DFT results

With HSE06, we obtain for W2Ru7Ir [P3m1] a calculated electronic band gap of 0.00 eV.

With r2SCAN, we obtain for Cd5HgS3Te3 [Cm] a calculated electronic band gap of 0.67 eV.

As measured, unstrained Nb3Ir (A15, Pm-3n) has a band gap of 0 eV (a metal, no gap). With HSE06, we obtain for A15 Nb3Ir (-2.4% biaxial strain in the (111) plane) a calculated electronic band gap of 0.00 eV.

Calculations on Zn3S2Se [P6_3mc] with HSE06 yield a calculated electronic band gap of 2.85 eV.

Calculations on C7F9N [Fdd2] with vdW-DF-cx yield a calculated electronic band gap of 4.38 eV.

As measured, unstrained HfS2 (1T, CdI2-type, P-3m1) has a band gap of 1.99 eV (300 K, optical absorption). Calculations on HfS2 [P-3m1] (on the lattice of HfSe2) with optB88-vdW yield a calculated electronic band gap of 1.48 eV.

With PBEsol, we obtain for MgHgZnTe3 [Imm2] (+5.4% shear strain between [010] and [001]) a calculated electronic band gap of 0.58 eV.

With DD-PBE0, we obtain for Zr5SnN8 [F-43m] a calculated electronic band gap of 1.85 eV.

Calculations on KYO2 [P6_3/mmc] with GW (G₀W₀@PBE) yield a calculated electronic band gap of 5.86 eV.

Calculations on TaCo [P4/mmm] (on the lattice of TaPd) with HSE06 yield a calculated electronic band gap of 0.00 eV.

Calculations on AlIn2GaP3Sb [Pm] (+1.6% biaxial strain in the (001) plane, other dimensions held) with HSE06 yield a calculated electronic band gap of 1.01 eV.

Calculations on LaPtBiO [P4/nmm] with r2SCAN yield a calculated electronic band gap of 0.00 eV.